Simulation summary

| formula | space group | experimental value | method | remark | result |
|---|---|---|---|---|---|
| double perovskite La2MgRhO6 | - | - | DFT (PBE) | - | largest atomic moment 0.47 μB; magnetisation 0.09 T; size of the spin polarisation at Fermi level 96 %; lead of parallel spins over the best other order 9 meV per magnetic atom |
| Ca4 Ni1 O5 | R-3m | - | r2SCAN+U | - | largest atomic moment 1.70 μB; magnetisation 0.00 T; lead of parallel spins over the best other order -35.7 meV per magnetic atom |
| Ruddlesden-Popper Sr3Mn2O7 | - | - | r2SCAN meta-GGA | - | largest atomic moment 2.41 μB; magnetisation 0.00 T; lead of parallel spins over the best other order -80 meV per magnetic atom |
| As3 Ba3 Cu1 Rh2 | P-62m | - | r2SCAN meta-GGA | - | largest atomic moment 0.20 μB; magnetisation 0.00 T; size of the spin polarisation at Fermi level 0.0 %; lead of parallel spins over the best other order -1.7 meV per magnetic atom |
| Co2 Hf2 In1 | Cmmm | - | r2SCAN meta-GGA | - | largest atomic moment 0.87 μB; magnetisation 0.00 T; size of the spin polarisation at Fermi level 0.0 %; lead of parallel spins over the best other order -23 meV per magnetic atom |
| titanium trichloride (TiCl3) | Cc | - | r2SCAN+U+rVV10 | - | largest atomic moment 0.81 μB; magnetisation 0.00 T; lead of parallel spins over the best other order -8 meV per magnetic atom |
| Fe2 K1 O4 | I-4 | - | r2SCAN+U | - | largest atomic moment 3.70 μB; magnetisation 0.10 T; lead of parallel spins over the best other order -173 meV per magnetic atom |
| CsKCoF6 | F-43m | - | r2SCAN meta-GGA | - | largest atomic moment 0.83 μB; magnetisation 0.00 T; lead of parallel spins over the best other order -4 meV per magnetic atom |
| Gd1 Ni1 | Pm-3m | Gd1 Ni1 (Cmcm): saturation moment per atom = 3.7 μB (bulk magnetization) | DFT (PBE) | - | largest atomic moment 6.97 μB; magnetisation 0.00 T; size of the spin polarisation at Fermi level 0.0 %; lead of parallel spins over the best other order -4.4 meV per magnetic atom |
| MnCrO4 | Cmcm | Mn0.5Cr0.5O2 (alloy, orthorhombically distorted rutile, CaCl2 type, Pnnm): saturation moment per atom = 0.107 μB | r2SCAN+U | - | largest atomic moment 4.06 μB; magnetisation 0.77 T; lead of parallel spins over the best other order 2 meV per magnetic atom |
| Br1 I2 V1 | Cmcm | - | r2SCAN+rVV10 | - | largest atomic moment 1.88 μB; magnetisation 0.18 T; size of the spin polarisation at Fermi level 100 %; lead of parallel spins over the best other order 6 meV per magnetic atom |
| Cu1 Mg1 O2 | P4/mmm | - | r2SCAN+rVV10 | - | largest atomic moment 0.47 μB; magnetisation 0.00 T; lead of parallel spins over the best other order -51 meV per magnetic atom |
| Np2 Ti1 | P6/mmm | - | r2SCAN meta-GGA | - | largest atomic moment 2.54 μB; magnetisation 0.00 T; size of the spin polarisation at Fermi level 0.0 %; lead of parallel spins over the best other order -165 meV per magnetic atom |
| Co2TiSi | Fm-3m | saturation moment per atom = 0.49 μB (L2_1 Heusler, 5 K, SQUID magnetometry) | r2SCAN meta-GGA | - | largest atomic moment 1.17 μB; magnetisation 0.50 T; size of the spin polarisation at Fermi level 100 %; lead of parallel spins over the best other order 144 meV per magnetic atom |
| cobalt(III) phosphate (CoPO4) | I-4 | CoPO4 (Pnma): ordered moment = 3.1 μB (for Co, neutron powder diffraction) | r2SCAN meta-GGA | - | largest atomic moment 2.83 μB; magnetisation 0.00 T; lead of parallel spins over the best other order -30 meV per magnetic atom |
| NbVC2 | I41/amd | - | r2SCAN meta-GGA | - | largest atomic moment 0.69 μB; magnetisation 0.00 T; size of the spin polarisation at Fermi level 0.0 %; lead of parallel spins over the best other order -32 meV per magnetic atom |
| CuGaCr4S8 | F-43m | ordered moment = 2.47 μB (for Cr, 2 K, powder neutron diffraction) | r2SCAN meta-GGA | - | largest atomic moment 2.73 μB; magnetisation 0.00 T; lead of parallel spins over the best other order -3 meV per magnetic atom |
| C2 Tc1 U1 | Pnma | - | r2SCAN meta-GGA | - | largest atomic moment 0.92 μB; magnetisation 0.26 T; size of the spin polarisation at Fermi level 62 %; lead of parallel spins over the best other order 10 meV per magnetic atom |
| europium hydride chloride (EuHCl) | P4/nmm | - | r2SCAN meta-GGA | - | largest atomic moment 6.71 μB; magnetisation 1.46 T; lead of parallel spins over the best other order 2 meV per magnetic atom |
| Ge1 Li1 Mn2 | F-43m | - | r2SCAN meta-GGA | - | largest atomic moment 3.90 μB; magnetisation 0.21 T; size of the spin polarisation at Fermi level 90 % |
| vanadium(III) bromide (VBr3) | C2/m | - | r2SCAN+U | the magnetic order is undecided | largest atomic moment 1.86 μB; magnetisation 0.20 T; lead of parallel spins over the best other order 0.0 meV per magnetic atom |
| iron oxyfluoride (FeOF) | Ama2 | FeOF (tetragonal, P42/mnm): ordered moment = 4.8 μB (for Fe, neutron diffraction) | r2SCAN+U | - | largest atomic moment 3.87 μB; magnetisation 0.00 T; lead of parallel spins over the best other order -222 meV per magnetic atom |
| Mo3 O8 Tl1 | P-3m1 | - | r2SCAN meta-GGA | - | largest atomic moment 1.38 μB; magnetisation 0.00 T; lead of parallel spins over the best other order -61 meV per magnetic atom |
| NaMn3B2O9 | C2/m | - | r2SCAN meta-GGA | the magnetic order is undecided | largest atomic moment 2.20 μB; magnetisation 0.64 T; size of the spin polarisation at Fermi level 100 %; lead of parallel spins over the best other order 0.0 meV per magnetic atom |
| Ba4 Fe3 Ge1 O12 | Im-3 | - | DFT (PBE) | - | largest atomic moment 2.86 μB; magnetisation 0.55 T; size of the spin polarisation at Fermi level 100 %; lead of parallel spins over the best other order 40.1 meV per magnetic atom |
| Ni2MnGa | I4/mmm | Ni2MnGa (Heusler, Fm-3m): saturation magnetisation = 0.603 T (290 K); Ni2MnGa (tetragonal martensite): ordered moment = 2.83 μB (for Mn, extrapolated to 0 K by fit, polarised neutron scattering) | r2SCAN meta-GGA | - | largest atomic moment 3.62 μB; magnetisation 1.15 T; size of the spin polarisation at Fermi level 2 % |
| Ga2 Mo1 O6 Pt1 | Cmmm | - | r2SCAN meta-GGA | - | largest atomic moment 0.97 μB; magnetisation 0.00 T; size of the spin polarisation at Fermi level 0.0 %; lead of parallel spins over the best other order -125.7 meV per magnetic atom |
| Mn2 O6 Sr1 Y1 | P21/m | - | r2SCAN meta-GGA | - | largest atomic moment 2.99 μB; magnetisation 0.74 T; size of the spin polarisation at Fermi level 100 %; lead of parallel spins over the best other order 17.4 meV per magnetic atom |
| low-temperature phase manganese bismuth | - | ordered moment = 3.5 μB (single crystal, for Mn, 300 K, single-crystal neutron diffraction), saturation magnetisation = 0.855 T | r2SCAN+rVV10 | - | largest atomic moment 4.08 μB; magnetisation 0.96 T; size of the spin polarisation at Fermi level 14 %; lead of parallel spins over the best other order 100 meV per magnetic atom |
| Ga1 Pt1 Ti1 | P63/mmc | - | r2SCAN meta-GGA | - | largest atomic moment 0.42 μB; magnetisation 0.00 T; size of the spin polarisation at Fermi level 0.0 %; lead of parallel spins over the best other order -5 meV per magnetic atom |
| KCoO2 | I-42d | - | HSE06 hybrid DFT | - | largest atomic moment 2.84 μB; magnetisation 0.00 T; lead of parallel spins over the best other order -271 meV per magnetic atom |
| beta-pyrochlore CsW2O6 | - | - | r2SCAN meta-GGA | - | largest atomic moment 0.23 μB; magnetisation 0.08 T; size of the spin polarisation at Fermi level 100 % |